Calculated properties

Co₃Cr (No. 221) by GGA-PBEsol → B_0 294 GPa
Co₂FeNi₂ (No. 160) by HSEsol (remark: doubtful: the run may have ended in a false, metastable or unconverged electronic or spin state) → magnetization M 1.68 μ_B/atom
Rb2SnPbAsBi (P3m1), P3m1 order with 50% unlike pairs by PET-OMat-S (machine-learned potential) → mean atomic volume 39.6 Å³/atom
CoCuSnTe₄ (No. 74) by GGA-PBEsol → mean atomic volume 25.2 Å³/atom
Ag₂Al₂STe₃ (No. 1), ordered P1 structure with 50% unlike-atom pairs by HSE → relative energy E_rel (reference: C2 ordering) -0.001 meV atom⁻¹
Ti2W2C3 (R-3m) by HSE → ΔE_f -0.33 eV/atom
FMnN (No. 31), under 2 GPa by PBEsol+U → largest local magnetic moment (spin contribution) 2.840 Bohr magnetons
Cu₃FeZr₄ (No. 123) by EAM (force field) → lowest zone-center optical phonon frequency (negative if imaginary) 78.45 cm⁻¹
LaN₂O₂SiY (No. 156) by SevenNet-0 (machine-learned potential) → lowest zone-center optical phonon frequency (negative if imaginary) 91.94 cm⁻¹
Cl₄Cs₂I₂Nb (No. 139) by PET-MAD-S 1.6 (machine-learned potential) → elastic constant C44 8.87 GPa, VRH Poisson's ratio 0.257, polycrystalline P-wave velocity 2.289 km s⁻¹, shear sound speed (polycrystalline) 1.309 km s⁻¹, θ_D from elastic constants 131.9 K
Pb₄Se₂SnTe₃ (No. 166), ε_biax = +2.25% in the (0001) plane by GGA-PBEsol → mean atomic volume 31.5 Å³/atom
BP (No. 194), ε_biax = -0.75% in the (0001) plane by HSE → computed direct band gap 1.284 eV, hole conductivity effective mass (directional harmonic mean) 0.348 m_e [experiment: BP (F-43m): smallest direct gap 4.25 eV (film, photo- and electroreflectance)]